Calculated properties

1. lithium copper zinc telluride (LiCuZnTe2) (P3m1, #156), (10-12) slab: r²SCAN surface energy 0.2 J/m²
2. Mg16Sb8N23F (P1, #1): r²SCAN formation energy -0.6 eV per atom
3. AgInGeS4 (Pna21, #33), (010) slab: r²SCAN ionization energy 6.4 eV
4. NaAcMg4Zn12N12 (P312, #149): r²SCANh magnetic moment 0.0 μB per atom
5. cobalt nickel silicide (Co3NiSi4) (P1, #1): r²SCAN magnetic moment 0.0 μB per atom
6. calcium aluminum oxide (Ca2Al6O11) (P42/mnm, #136), point defect F_i: r²SCAN, against HSE06's band edges defect's donor level, below the conduction-band bottom 4.14 eV, defect's acceptor level, above the valence-band top 2.47 eV, defect's deepest level, from the nearer band edge 2.47 eV
7. Ti2SnO6 (P321): r²SCAN Young's modulus 273 GPa
8. Be4Si3BC3N (P63mc, #186): r²SCAN formation energy -0.4 eV per atom
9. Hg(NO3)I (Pnma): r²SCAN+D4 magnetic moment 0.0 μB per atom
10. Ca14Ac7P6NI28 (P3, #143), site: Ac1: an estimate of Ce³⁺'s light (PBEsol ΔSCF and a learned potential's force constants) estimated Stokes shift of Ce³⁺ 0.46 eV, estimated width of each of Ce³⁺'s two emission bands at 300 K 282 meV
11. intermetallic HfAl2 (Fd-3m, #227): r²SCAN mean energy of a set of vacancies 1.58 eV
12. Mg11BeSi12SbAs23 (P1, #1): r²SCANh density 3.68 g/cm³, energy above competing phases 21 meV/atom
13. manganese iron germanide (Mn3FeGe2) (Ibam, #72), (010) slab: r²SCAN work function 4.1 eV
14. Ag6As4O13F (Cm, #8), (20-1) slab: r²SCAN (remark: perhaps lowered by a distortion) surface energy 0.3 J/m²
15. ScSbSi2S6 (R3, #146): HSE06 theoretical least direct gap 2.59 eV, theoretical band gap with spin-orbit coupling 2.18 eV
16. α-LiAlSiO4 (R3, #146): r²SCAN formation energy -3.0 eV per atom; vs experiment: LiAlSiO4 (β-eucryptite): formation enthalpy = -2115 kJ/mol (298 K)
17. Cs2Th3Ir7Si7 (Amm2): r²SCAN+rVV10 volume 23 Å³ per atom
18. strontium lanthanum germanide (Sr2La3Ge3) (P63/mcm, #193), (0001) slab: r²SCAN work function 2.1 eV
19. intermetallic Ti5TaPd8 (P4mm, #99), no spin: r²SCAN density 9.65 g/cm³, cohesive energy 5.12 eV/atom, states at Fermi level 0.732 per eV per atom
20. terbium silver selenide (TbAgSe2) (Pnma, #62): DD-RSH-CAM (remark: 4f levels left out) theoretical band gap 3.0 eV
21. GeSi2O6 (C2/c, #15): r²SCAN+rVV10 electron effective mass 0.54 electron masses
22. NiIrSi2 (Pmn21): r²SCAN+rVV10 volume 13 Å³ per atom
23. sodium strontium niobium oxide (Na3SrNb4O12) (P42mc, #105), (001) slab: r²SCAN adsorption energy of whole H2 in r2SCAN -0.08 eV
24. praseodymium iridium telluride (PrIrTe) (F-43m, #216): r²SCAN+rVV10 density 10.24 g/cm³, energy above competing phases 307 meV/atom
25. LuPa3N4 (P4/nmm), (112) surface: r²SCAN work function 2.5 eV
26. zinc thorium nitride (ZnThN2) (Pnma, #62): r²SCAN shear modulus 89 GPa, Young's modulus 228 GPa
27. BaTi8NbGa26AlO5 (I4mm), (001) surface: r²SCAN surface energy 0.4 J/m²
28. intermetallic Pt3CuAg2 (P-3m1, #164), (01-13) slab: r²SCAN+rVV10 surface energy 1.9 J/m²
29. cesium sodium lutetium telluride (CsNaLu2Te4) (R-3m, #166): r²SCAN+rVV10 density 6.27 g/cm³, energy above competing phases 3 meV/atom, cohesive energy 4.17 eV/atom
30. intermetallic Os2VGa (Fm-3m, #225), (331) slab: r²SCAN surface energy 2.9 J/m²
31. Mg2Sc2Te5 (P63/mmc): r²SCAN+rVV10 magnetic moment 0.0 μB per atom
32. CsYbGaSe3 (Cmcm): r²SCAN (remark: the magnetic order is undecided) largest atomic moment 0.21 μB, magnetisation 0.01 T, size of the spin polarisation at Fermi level 82 %, lead of parallel spins over the best other order 0.0 meV per magnetic atom